crystal, symmetry, system, functional, remark, highest zone-center phonon frequency [cm-1], observed
beta-GaS, -, -, LDA, without LO-TO splitting, 366, "highest zone-centre phonon 359 cm⁻¹ (layered hexagonal, Raman spectroscopy)"
Br6LiRb2Rh, P-3m1, -, r2SCAN, without LO-TO splitting, 289, -
Ni4SnY, Cmmm, -, PBEsol, without LO-TO splitting, 318, -
NTi4, Cmmm, -, HSE06, without LO-TO splitting, 605, -
ordered NaCl0.5Br0.5, P4/mmm, -, PBEsol, without LO-TO splitting, 181, -
In2AlBAs4, Amm2, on the lattice of In2AlBP4, PBEsol, without LO-TO splitting, 616, -
ramsdellite O2Ti, Pnma, P = 5 GPa, HISS, without LO-TO splitting, 937, "O2Ti (rutile, P42/mnm) at ambient pressure: highest zone-centre phonon 826 cm⁻¹ (Raman)"
GaHf2N, P63/mmc, -, r2SCAN, without LO-TO splitting, 533, -
Ge2PbSi5, Pmm2, -, GFN1-xTB (tight binding), without LO-TO splitting, 425, -
Ti4TaCo3, P4/mmm, +1.6% uniaxial strain along [110], r2SCAN, without LO-TO splitting, 322, -
GaSe2Y, Pm, -, MACE-MPA-0 (machine-learned potential), without LO-TO splitting, 207, -
CdMgP4Pb2, I-4, -, PET-MAD-S 1.6 (machine-learned potential), without LO-TO splitting, 347, -
Al3RhRu3Ta, Amm2, -, MACE-MPA-0 (machine-learned potential), without LO-TO splitting, 311, -
NbSi4C5, I-4, -, PET-OMAD-S (machine-learned potential), without LO-TO splitting, 792, -
Ti2IrSi2, P4/mbm, -, PET-OMat-S (machine-learned potential), without LO-TO splitting, 466, -
vacancy-ordered double perovskite Rb2SnBr6, Fm-3m, +1.5% biaxial strain in the (001) plane, PBEsol, without LO-TO splitting, 213, -